Computed values

When the magnesium zinc oxide Mg3Zn2O5 (space group R-3m) is calculated with r2SCAN+D3(BJ), the volume is 9.3 Å³/atom.

We ran PET-OMat-S+D3(BJ) (machine-learned potential) on Ta2NbAsO10 (space group Amm2) (+1.5% biaxial strain in the (001) plane) and found that its energy relative to the unstrained cell is 3.742 meV/atom and its mean in-plane stress, positive in tension is 2.444 GPa.

When GaS2SbTe (space group Imm2) is calculated with DFT-PBE, the formation energy is -0.19 eV/atom.

In experiments on CdO (rocksalt, Fm-3m) at ambient pressure, the highest zone-centre phonon is 262 cm⁻¹ (infrared measurements). We ran DFT-PBEsol on rocksalt cadmium monoxide (under 12 GPa pressure) (remark: without LO-TO splitting) and found that its highest zone-center phonon frequency is 313 cm-1.

We ran rev-vdW-DF2 on the zirconium titanium tungsten silicide ZrTiWSi6 (space group P2) and found that its density of states within about 0.2 eV of the Fermi level is 0.253 states/eV per atom.

When the zinc hafnium tin oxide Zn2HfSnO6 (space group R3) (under 4 GPa pressure) is calculated with rev-vdW-DF2 (remark: doubtful), the hole mass (harmonic mean over directions) is 2.955 m_e.

We ran PBE+D3(BJ) on cubic caesium lead fluoride (space group Pm-3m) and found that its bulk modulus is 41 GPa.

When a 2D sheet of P2S2Se (lattice fixed to that of As2SeS2) is calculated with DFT-PBE, the electron affinity is 3.76 eV.

In the lab, unstrained Nd2CuO4 (I4/mmm) shows a volume of 13.53 Å³/atom (diffraction). We ran DFT-PBE on T′-neodymium copper oxide (space group I4/mmm) (-3% (001) biaxial strain) and found that its volume is 12.8 Å³/atom.

As measured, PbPt (P63/mmc) has a volume of 21.49 Å³/atom (diffraction). We ran PET-MAD-S 1.6 (machine-learned potential) on NiAs-type PbPt and found that its volume is 22.5 Å³/atom.

When the silver gallium vanadium oxide AgGaV2O6 (space group P4/mmm) is calculated with DFT-PBEsol, the density is 5.935 g/cm³, the mean distance to the nearest neighbour is 2.023 Å, the lattice constant a is 3.741 Å, the lattice constant c is 7.507 Å and the mean distance from the Ga site to its 12 nearest neighbours is 2.634 Å.

We ran DFT-PBE on Ba2CoO7Si2 (space group P-421m) (collinear AFM, moments changing sign from one (100) plane to the next) and found that its net magnetic moment is 0.00 μB/atom.

When intermetallic TiTa (space group Cmmm) is calculated with DFT-PBEsol, the volume is 17.0 Å³/atom.

We ran DFT-PBEsol on the strontium titanium silicide SrTiSi2 (space group Pmc21) and found that its lattice constant a is 3.668 Å, its lattice constant b is 6.677 Å, its lattice constant c is 7.116 Å, its density is 3.652 g/cm³, its mean distance to the nearest neighbour is 2.620 Å and its shortest distance from Si to its first shell of neighbours is 2.421 Å.

When TiS (space group P63/mmc) (+1.5% biaxial strain in the (0001) plane) is calculated with DFT (LDA), the density of states within about 0.2 eV of the Fermi level is 0.648 states/eV per atom, the mean Fermi velocity is 2.811 10⁵ m/s, the energy relative to the unstrained cell is 5.046 meV/atom and the mean in-plane stress, positive in tension is 3.606 GPa.

When rutile-type iron difluoride (+1% [001] uniaxial strain) is calculated with SevenNet-0 (machine-learned potential), the energy relative to the unstrained cell is 0.282 meV/atom and the uniaxial stress, positive in tension is 0.699 GPa.

When AuInSSe (space group Pmm2) is calculated with PBE+D3(BJ), the volume is 22.4 Å³/atom.

When the zirconium tantalum silicide ZrTa3Si2 (space group Pmc21) (+1.5% (001) biaxial strain) is calculated with DFT-PBEsol, the volume is 16.9 Å³/atom.

We ran DFT (r2SCAN) on the mercury zinc telluride HgZnTe2 (space group R3m) and found that its lattice constant a is 4.479 Å, its lattice constant c is 22.04 Å, its density is 6.780 g/cm³ and its mean distance to the nearest neighbour is 2.700 Å.

We ran MACE-MPA-0 (machine-learned potential) on Co4Mn2NiO8Pd (space group C2/m) and found that its lowest optical phonon at the zone centre (negative if imaginary) is -51.51 cm⁻¹.

We ran DFT-PBE on the ruthenium tin carbide Ru3SnC (space group Pm-3m) (lattice fixed to that of Mn3SnC) and found that its density of states within about 0.2 eV of the Fermi level is 0.237 states/eV per atom.

When the strontium ruthenium niobium oxide Sr2RuNbO6 (space group I4/m) (-1.5% (001) biaxial strain) is calculated with DFT-PBE, the net magnetic moment is 0.10 μB/atom.

We ran PBE+D3(BJ) on CaHMgN (space group I41md) and found that its bulk modulus is 73 GPa.

When In2Ga3AlAs6 (space group P1) (+1.2% biaxial strain in the (001) plane) is calculated with DFT-PBEsol (remark: doubtful: it relaxed to a cell whose proportions differ from the given one's by over 8%), the volume is 24.9 Å³/atom.

When intermetallic MnFe4Ni11 (space group Cm) (-1.2% (010) biaxial strain) is calculated with MACE-MPA-0 (machine-learned potential), the energy relative to the unstrained cell is 2.455 meV/atom and the mean in-plane stress, positive in tension is -2.981 GPa.

When Al6AsP5 (space group C222) is calculated with GFN1-xTB (tight binding), the bulk modulus is 69 GPa.

As measured, Ag2PbO2 (C2/c) has a volume of 17.34 Å³/atom (diffraction). When silver plumbite (space group C2/c) is calculated with DFT (r2SCAN), the volume is 17.7 Å³/atom.

We ran MACE-MPA-0 (machine-learned potential) on Ca2Cl2FeO2 (space group I4/mmm) (remark: without LO-TO splitting) and found that its highest zone-center phonon frequency is 554 cm-1.

We ran r2SCAN+SOC on Al2AsGa3N4 (space group R3m) (remark: doubtful) and found that its density of states within about 0.2 eV of the Fermi level is 0.113 states/eV per atom.

When intermetallic NiAl4 (space group C2/m) (under 15 GPa pressure) is calculated with EAM (force field), the volume is 12.9 Å³/atom.

We ran AM05 on CGe4HfSi4 (space group R3m) (under 2.5 GPa pressure) and found that its volume is 18.3 Å³/atom.

We ran PET-OMat-S (machine-learned potential) on the lithium antimonide LiSb2 (space group Cmcm) (-0.75% (100) biaxial strain) and found that its energy relative to the unstrained cell is 0.445 meV/atom and its mean in-plane stress, positive in tension is -0.371 GPa.